Calculated properties

compound	symmetry	theory	result	measured
CaPtAs	I41md	r2SCAN	phonon cutoff frequency 253 1/cm; phonon band centre 136 1/cm; equivalent Debye temperature for the first phonon frequency moment 261 K; largest phonon DOS gap 44 1/cm; zero-point vibrational energy 25.3 meV/atom; gravimetric heat capacity at constant volume (298 K) 0.231 kJ/(kg K)	Debye temperature 237 K (tetragonal noncentrosymmetric CaPtAs type, ceramic, calorimetric, low-temperature specific heat)
KNO2	Cm	r2SCAN	phonon cutoff frequency 1361 1/cm; frequency of the highest longitudinal optical (LO) mode at the Γ point 1361 1/cm; phonon band centre 378 1/cm; equivalent Debye temperature for the first phonon frequency moment 725 K; largest phonon DOS gap 595 1/cm; zero-point vibrational energy 70.2 meV/atom	-